First-principles data

At the GFN1-xTB (tight binding) level, NbMo3S7Se (P3m1) (at 8 GPa) shows a N(E) within ~0.4 eV of EF of 0.292 states/eV per atom.

According to DFT-PBEsol, PZT 50/50 (Pb2ZrTiO6) (P4mm) has a computed minimum direct energy gap of 2.797 eV.

According to DFT-PBEsol, CdCoO3 (P4/mmm) (at 2 GPa) has a V/N of 10.1 Å3/atom.

According to DFT-PBEsol, Hf2Si3C3Sn2 (R3m) (at the lattice parameters of Ge2Si3C3Sn2) has a N(E) within ~0.2 eV of EF of 0.271 states/eV per atom.

According to RPBE, HfCrN2 (P4/mmm) has a V/N of 11.0 Å3/atom.

At the EAM (force field) level, L10 NiFe (P4/mmm) (-0.8% uniaxial strain along [001]) (remark: without LO-TO splitting) shows a highest phonon wavenumber at q = 0 (without LO–TO splitting) of 300 1/cm.

According to DFT (LDA), ZrGeCl6 (P-31m) (remark: doubtful: it includes the strain energy of another functional's geometry) has a formation energy per atom of -1.56 eV atom⁻¹.

According to WC, zinc(II) selenide (ZnSe) (+1.5% biaxial strain parallel to (001)) has a computed band gap of 1.08 eV. Experiment gives unstrained ZnSe (sphalerite, F-43m) a band gap of 2.58 eV (at Γ).

According to PBE+U, EuPd2Al3 (P6/mmm) has a V/N of 18.9 Å3/atom. When it is measured, the volume is 18.41 Å³/atom (diffraction).

At the DFT-PBE level, goethite (HFeO2) (FM ordering) shows a largest local spin magnetic moment μ_spin of 3.566 μ_B. Experiment gives HFeO2 (α (goethite), Pnma) an ordered moment of 4 μB (for Fe).

At the DFT-PBE level, Zr2GeSiO8 (Cmmm) shows an average electron effective mass of 0.43 m0.

According to DFT (LDA), CaSrO2 (P4/mmm) has a V/N of 14.9 Å3/atom.